At the PET-OMat-S (machine-learned potential) level, Co3Ni5B4 in Amm2, No. 38 shows a formation enthalpy of -0.3 eV/atom.
According to PW91, PbSnSe2 in P4/mmm (remark: doubtful) has a G_VRH of 28.78 GPa, a Hill-averaged Young's modulus of 72.33 GPa, an elastic stiffness c11 of 85.91 GPa, an elastic stiffness c12 of 49.71 GPa, an elastic stiffness c13 of 12.58 GPa and an elastic stiffness c33 of 124.7 GPa.
According to HSE06@PBE, cubic cesium lead fluoride has a calculated band-gap energy of 3.7 eV.
At the DFT-PBE level, NaAuS2 in Fdd2, No. 43 (cell parameters taken from NaBiS2) shows a DOS within ~0.2 eV of EF of 0.362 states/eV per atom.
At the DFT-PBEsol level, HfV2N3 in I4/mmm (on the lattice of HfTi2N3) shows a DOS within ~0.2 eV of EF of 0.639 states/eV per atom.
At the DFT (LDA) level, PdReS4 in P2/m, No. 10 shows a DOS within ~0.2 eV of EF of 0.565 states/eV per atom, a G_VRH of 44.78 GPa, a Hill-averaged Young's modulus of 113.8 GPa and a ν_VRH of 0.270.
At the DFT-r2SCAN level, Hf2ZrVO8 in Cmmm, No. 65 (biaxially strained by -3.6% in the (001) plane, cell otherwise fixed) shows a net magnetic moment μ of 0.1 μB per atom.
At the r2SCAN+rVV10 level, AlB5Sb6 in P-6m2 (remark: doubtful: it includes the strain energy of another functional's geometry) shows a formation enthalpy of 1.0 eV/atom.
According to rSCAN, BaSi in Cmcm (+3% biaxial strain in the (001) plane) has a calculated band-gap energy of 0.0 eV.
At the HSE06@PBE level, Al3P2As in Cm shows a calculated direct gap Eg,dir of 2.705 eV.
At the DFT-PBE level, scheelite-type potassium pertechnetate (P = 6 GPa) shows a lowest optical-branch frequency at the BZ center (negative for an imaginary mode) of 79.20 cm^-1.
According to DFT-PBEsol, ZrGeSiO6 in P2, No. 3 has a lowest optical-branch frequency at the BZ center (negative for an imaginary mode) of -81.30 cm^-1.
Experiment gives NiSi2 (Fm-3m) a volume of 13.17 Å³/atom (diffraction). According to GFN1-xTB (tight binding), fluorite-type nickel disilicide has a mean atomic volume of 15 Å3/atom.
When CsCu2Cl3 (Cmcm) is measured, the optical gap is 4.33 eV (film, 90 K, optical absorption). According to TPSS, CsCu2Cl3 in Cmcm, No. 63 has a calculated direct gap Eg,dir of 2.143 eV.
Experiment gives MnBi (P63/mmc) an ordered moment of 3.9 μB (for Mn, at 5 K, by neutron diffraction, on a single crystal). At the DFT (LDA) level, MnBi in P63/mmc (-1.5% biaxial strain in the (11-20) plane) shows a mean Fermi speed of 3.052 10⁵ m/s, a spin polarisation of the electronic states near the Fermi level of -33.04 %, a maximum local spin moment of 2.848 Bohr magnetons, a strain energy Es of 3.384 meV per atom and an average in-plane stress (tensile positive) of -1.433 GPa.
According to PET-OMAD-S (machine-learned potential), Sc2TaNbN4 in P-6m2, No. 187 (ordered, space group P-6m2, 20% unlike pairs) has a bulk modulus of 251 GPa.
When unstrained Si (4-layer polytype, P63/mmc) is measured, the highest zone-centre phonon is 516 cm⁻¹ (powder, Raman at room temperature). According to DFT-r2SCAN, hexagonal diamond silicon in P6_3/mmc, No. 194 (biaxially strained by -2.25% in the (0001) plane) (remark: without LO-TO splitting) has a maximum zone-center phonon frequency (no LO-TO splitting) of 535 cm^-1.
When Ni (Fm-3m) is measured, the volume is 10.94 Å³/atom (293 K, diffraction). At the DFT-PBE level, fcc nickel shows a mean atomic volume of 11 Å3/atom.
At the DFT-PBEsol level, InGa5P3As3 in Pm, No. 6 (-4.5% strain applied along the [100] axis) shows a cell parameter a of 6.575 Å, a b lattice parameter of 4.041 Å, a c-axis length of 9.806 Å, a density ρ of 4.980 g/cm^3, a mean nearest-neighbor separation of 2.369 Å and a shortest Ga–neighbor distance in the first coordination shell of 2.302 Å.
At the DFT-PBEsol level, TiHfCN in P4/mmm, No. 123 (+1.6% strain applied along the [001] axis) shows a lowest optical-branch frequency at the BZ center (negative for an imaginary mode) of 220.5 cm^-1.
According to DFT-PBE, Hf2Si in R-3m (on the lattice of Ti2Si) has a DOS within ~0.2 eV of EF of 0.304 states/eV per atom, an elastic stiffness c11 of 200.1 GPa, an elastic stiffness c12 of 199.7 GPa, an elastic stiffness c13 of 195.6 GPa, an elastic stiffness c33 of 233.7 GPa and an elastic stiffness c44 of 135.2 GPa.
At the DFT-PBEsol level, NbW2Mo in Pm, No. 6 shows a DOS within ~0.2 eV of EF of 0.426 states/eV per atom and a mean Fermi speed of 7.518 10⁵ m/s.
When unstrained LiNbO3 (R3c) is measured, the smallest direct gap is 4.12 eV (optical absorption). According to DFT-PBE, ferroelectric lithium niobate in R3c, No. 161 (-1% strain applied along the [11-20] axis) has a calculated direct gap Eg,dir of 3.436 eV.
According to TPSS, MgSnSTe in P4/mmm, No. 123 has a DOS within ~0.2 eV of EF of 0.077 states/eV per atom.